In5BN6 (space group P3m1)
functional: HSE06
calculated energy gap: 0.78 eV

LiBiI4 (space group Imma), +1% biaxial strain in the (001) plane
functional: r²SCAN
calculated energy gap: 1.98 eV

Rb2TeCl3I3 (space group R3m)
functional: PBE0@PBE
calculated energy gap: 3.12 eV

BiSbSe3 (space group C2)
functional: HSE06
calculated energy gap: 1.28 eV

InAlN2 (space group P3m1)
functional: HSE06
calculated energy gap: 2.05 eV
experiment: Al0.5In0.5N (alloy, wurtzite, P63mc): optical gap 2.56 eV (film, sputtered on sapphire, degenerate n-type 10^20-10^21 cm-3, Burstein-Moss shifted)

CdZrCSe (space group P3m1), -2% uniaxial strain along [0001]
functional: GGA-PBE
calculated energy gap: 0.93 eV

MoAs2 (molybdenum diarsenide) (space group C2/m), +3.6% shear strain between [001] and [010]
functional: revTPSS
calculated energy gap: 0.00 eV
experiment: unstrained MoAs2 (C2/m): band gap 0 eV (a metal, no gap)

Zr3P2S3 (space group P-62m), -1.5% uniaxial strain along [0001]
functional: PW91
calculated energy gap: 0.00 eV

K2Mg2PSb (space group P3m1)
functional: GGA-PBE
remark: doubtful: the gap is so narrow that the bands may be crossed or inverted
calculated energy gap: 0.08 eV

GaAl3O6 (space group R3)
functional: PW91
calculated energy gap: 4.88 eV
experiment: GaAl3O6 (alloy, R-3c): band gap 7.88 eV (film, XPS energy-loss onset)

antifluorite Mg2Sn (space group Fm-3m), at 6 GPa
functional: r²SCAN0
calculated energy gap: 1.18 eV
experiment: Mg2Sn (antifluorite, Fm-3m) at ambient pressure: band gap 0.21 eV (298 K)

In2PAs (space group P-4m2)
functional: RPBE
calculated energy gap: 0.00 eV

h-boron nitride (space group P63/mmc)
functional: GW (G0W0@PBE)
calculated energy gap: 4.92 eV
experiment: band gap 5.97 eV (hexagonal, single crystal)

Ba2ZrSnO6 (space group P4/mmm)
functional: GGA-PBEsol
calculated energy gap: 2.35 eV
experiment: BaZr0.5Sn0.5O3 (alloy, Pm-3m): band gap 4.2 eV (UV-vis diffuse reflectance at room temperature)

Y3GaP4 (space group Pm-3m)
functional: WC
calculated energy gap: 0.00 eV

AlVAs2Br2 (space group I-4m2), +3% biaxial strain in the (001) plane, other dimensions held
functional: GGA-PBEsol
remark: doubtful
calculated energy gap: 0.00 eV

Li12Au4SO11 (space group Amm2)
functional: PBE0@PBE
calculated energy gap: 3.60 eV

CdSnO3 (space group Cm)
functional: r²SCAN
calculated energy gap: 0.00 eV
experiment: CdSnO3 (perovskite): band gap 3.0 eV

GaInN2 (space group P-4m2), at 1.5 GPa
functional: r²SCAN0
calculated energy gap: 2.38 eV
experiment: In0.5Ga0.5N (alloy, wurtzite, P63mc): band gap 1.75 eV (film, 295 K, optical absorption)

W3MoSe8 (space group Pmm2), -1.5% biaxial strain in the (010) plane
functional: PBE0@PBE
calculated energy gap: 2.08 eV

CdCl2 (cadmium chloride) (space group R-3m), +3% biaxial strain in the (0001) plane
functional: HSE06@PBE
calculated energy gap: 4.47 eV
experiment: unstrained CdCl2 (R-3m): band gap 6.4 eV (single crystal, near-normal-incidence reflectance)

Ta2VN3 (space group P-6)
functional: PW91
calculated energy gap: 0.00 eV

As2S3 (arsenic(III) sulfide), isolated sheet, +1% uniaxial strain in its plane, at right angles to a shortest lattice vector
functional: GGA-PBEsol
calculated energy gap: 1.88 eV

GaAlBi2 (space group Cm)
functional: GGA-PBEsol
calculated energy gap: 0.00 eV